{"compound": "ScGaN2", "space_group": "R-3m", "system": "+1% biaxial strain in the (0001) plane, other dimensions held", "method": "DFT-PBE", "remark": "without LO-TO splitting", "highest optical phonon frequency at Γ [1/cm]": 604}
{"compound": "Mg5ZnSe6", "space_group": "Cmmm, #65", "method": "MACE-MPA-0 (machine-learned potential)", "remark": "without LO-TO splitting", "highest optical phonon frequency at Γ [1/cm]": 208}
{"compound": "ordered CoGe0.25Si0.75", "space_group": "R3, #146", "system": "uniaxial [0001] strain of +1.5%", "method": "DFT-PBEsol", "remark": "without LO-TO splitting", "highest optical phonon frequency at Γ [1/cm]": 426}
{"compound": "HfCu3", "space_group": "P63/mmc, #194", "method": "PET-OMat-S (machine-learned potential)", "remark": "without LO-TO splitting", "highest optical phonon frequency at Γ [1/cm]": 207}
{"compound": "ordered GeS0.5Se0.5", "space_group": "R-3m, #166", "method": "DFT-PBE", "remark": "without LO-TO splitting", "highest optical phonon frequency at Γ [1/cm]": 193}
{"compound": "HfMoN2", "space_group": "P-3m1, #164", "method": "MACE-MPA-0 (machine-learned potential)", "remark": "without LO-TO splitting", "highest optical phonon frequency at Γ [1/cm]": 471}
{"compound": "Al4PAsSb2", "space_group": "Cm", "system": "+1% biaxial strain in the (100) plane", "method": "DFT-PBEsol", "remark": "without LO-TO splitting", "highest optical phonon frequency at Γ [1/cm]": 404}
{"compound": "Sr3HfTi2O9", "space_group": "P4/mmm", "method": "SevenNet-l3i5 (machine-learned potential)", "remark": "without LO-TO splitting", "highest optical phonon frequency at Γ [1/cm]": 739}
{"compound": "Ti3NiSi8", "space_group": "Pm-3m, #221", "method": "vdW-DF-C09", "remark": "without LO-TO splitting", "highest optical phonon frequency at Γ [1/cm]": 420}
{"compound": "PtS2", "space_group": "P-3m1", "method": "MACE-MPA-0+D3(BJ) (machine-learned potential)", "remark": "doubtful: it relaxed to a cell whose proportions differ from the given one's by over 8%; without LO-TO splitting", "highest optical phonon frequency at Γ [1/cm]": 325, "experimental value": "PtS2 (P-3m1): highest zone-centre phonon = 343 cm⁻¹ (film, Raman)"}
{"compound": "ZnHgSTe", "space_group": "P3m1, #156", "method": "Stillinger-Weber (force field)", "remark": "without LO-TO splitting", "highest optical phonon frequency at Γ [1/cm]": 400}
{"compound": "SnCdSeTe", "space_group": "R3m, #160", "system": "using the SnGeSeTe cell parameters", "method": "rVV10", "remark": "without LO-TO splitting", "highest optical phonon frequency at Γ [1/cm]": 133}
{"compound": "wurtzite gallium arsenide", "space_group": "P63mc, #186", "method": "PW91", "remark": "without LO-TO splitting", "highest optical phonon frequency at Γ [1/cm]": 254, "experimental value": "GaAs (P63mc): highest zone-centre phonon = 267 cm⁻¹ (nanostructure, Raman scattering at room temperature)"}
{"compound": "TiZrCN", "space_group": "P4/mmm", "system": "+3% uniaxial strain along [100], other dimensions held", "method": "DFT-PBEsol", "remark": "without LO-TO splitting", "highest optical phonon frequency at Γ [1/cm]": 584}
{"compound": "InGaSb2", "space_group": "P3m1", "system": "-1% biaxial strain in the (0001) plane", "method": "CHGNet 0.3.0 (machine-learned potential)", "remark": "without LO-TO splitting", "highest optical phonon frequency at Γ [1/cm]": 145}
{"compound": "BaSrHfTiO6", "space_group": "Pmm2, #25", "method": "DFT (LDA)", "remark": "without LO-TO splitting", "highest optical phonon frequency at Γ [1/cm]": 817}
{"compound": "FeRhGe", "space_group": "P-62m, #189", "method": "SevenNet-l3i5 (machine-learned potential)", "remark": "without LO-TO splitting", "highest optical phonon frequency at Γ [1/cm]": 268}
{"compound": "TiTaRu2", "space_group": "P4/mmm, #123", "method": "AM05", "remark": "without LO-TO splitting", "highest optical phonon frequency at Γ [1/cm]": 279}
{"compound": "Sc2ZnSn", "space_group": "P4/mmm, #123", "system": "using the Sc2ZnPb cell parameters", "method": "DFT-PBEsol", "remark": "without LO-TO splitting", "highest optical phonon frequency at Γ [1/cm]": 213}
{"compound": "CsNC", "space_group": "Amm2, #38", "method": "DFT (r2SCAN)", "remark": "without LO-TO splitting", "highest optical phonon frequency at Γ [1/cm]": 2132}
{"compound": "Hg5S4Se", "space_group": "R3m", "method": "MACE-MPA-0 (machine-learned potential)", "remark": "without LO-TO splitting", "highest optical phonon frequency at Γ [1/cm]": 257}
{"compound": "CdHgSSe", "space_group": "P3m1, #156", "method": "Stillinger-Weber (force field)", "remark": "without LO-TO splitting", "highest optical phonon frequency at Γ [1/cm]": 357}
{"compound": "ordered Mg0.5Zn0.5Cl2", "space_group": "C2/m, #12", "method": "PBE+D3(BJ)", "remark": "without LO-TO splitting", "highest optical phonon frequency at Γ [1/cm]": 325}
{"compound": "WCoNi2", "space_group": "F-43m, #216", "method": "EAM (force field)", "remark": "without LO-TO splitting", "highest optical phonon frequency at Γ [1/cm]": 256}
{"compound": "AlSb (aluminum antimonide)", "system": "biaxial ε∥ = +2%, (001) plane", "method": "PET-MAD-S 1.6 (machine-learned potential)", "remark": "without LO-TO splitting", "highest optical phonon frequency at Γ [1/cm]": 298, "experimental value": "unstrained AlSb (F-43m): highest zone-centre phonon = 319 cm⁻¹ (infrared reststrahlen reflectivity)"}
{"compound": "Rb4GeS4", "space_group": "P-43m", "method": "SevenNet-0 (machine-learned potential)", "remark": "without LO-TO splitting", "highest optical phonon frequency at Γ [1/cm]": 317}
{"compound": "RhNiAl2", "space_group": "P4/mmm, #123", "method": "PET-OMat-S (machine-learned potential)", "remark": "without LO-TO splitting", "highest optical phonon frequency at Γ [1/cm]": 349}
{"compound": "InAlO3", "space_group": "R32, #155", "method": "DFT-PBE", "remark": "without LO-TO splitting", "highest optical phonon frequency at Γ [1/cm]": 649}
{"compound": "LiCaHGeO4", "space_group": "P21, #4", "method": "MACE-MPA-0+D3(BJ) (machine-learned potential)", "remark": "without LO-TO splitting", "highest optical phonon frequency at Γ [1/cm]": 2097}
{"compound": "Pt4Ni4Ge3Si5", "space_group": "Pm, #6", "method": "PET-OMat-S (machine-learned potential)", "remark": "without LO-TO splitting", "highest optical phonon frequency at Γ [1/cm]": 422}
{"compound": "K4HgP2", "space_group": "R-3m, #166", "method": "SevenNet-l3i5 (machine-learned potential)", "remark": "without LO-TO splitting", "highest optical phonon frequency at Γ [1/cm]": 322, "experimental value": "highest zone-centre phonon = 341 cm⁻¹ (powder, far-infrared absorption)"}
{"compound": "Pb2NCl", "space_group": "R-3m, #166", "method": "PET-OMAD-S (machine-learned potential)", "remark": "without LO-TO splitting", "highest optical phonon frequency at Γ [1/cm]": 351}